Computed values

With rigid-ion Morse (force field), we obtain for cubic pyrochlore scandium digermanate a volume of 10 Å³ per atom.
Experiment gives unstrained Ir2ZnB2 (I4/mmm) a volume of 11.08 Å³/atom (diffraction). With PET-OMAD-S+D3(BJ) (machine-learned potential), we obtain for tetragonal Ir2ZnB2 (#139) (-3.6% (001) biaxial strain) a volume of 10 Å³ per atom.
Calculations on CoPt<sub>3</sub>Al<sub>6</sub> (P3m1) (under biaxial strain of +1.6% in the (0001) plane) with PBEsol yield a volume of 16 Å³ per atom.
As measured, unstrained RuSb2 (Pnnm) has a volume of 21.05 Å³/atom (diffraction). Calculations on marcasite-type ruthenium diantimonide (Pnnm) (under biaxial strain of -0.75% in the (100) plane) with PBE yield a volume of 22 Å³ per atom.
Calculations on Zr<sub>2</sub>SiN<sub>4</sub> (I-42d) with PBE yield a volume of 13 Å³ per atom.
With SevenNet-0 (machine-learned potential), we obtain for ordered Hf<sub>0.25</sub>Zr<sub>0.75</sub>O<sub>2</sub> (P-4m2) (under biaxial strain of -0.8% in the (110) plane) a volume of 11 Å³ per atom.
With PBE, we obtain for Cr4Ru3CoPb4 (Imm2) a volume of 19 Å³ per atom.
With MACE-MPA-0 (machine-learned potential), we obtain for Lu2TaNbO8 (P2) a volume of 12 Å³ per atom.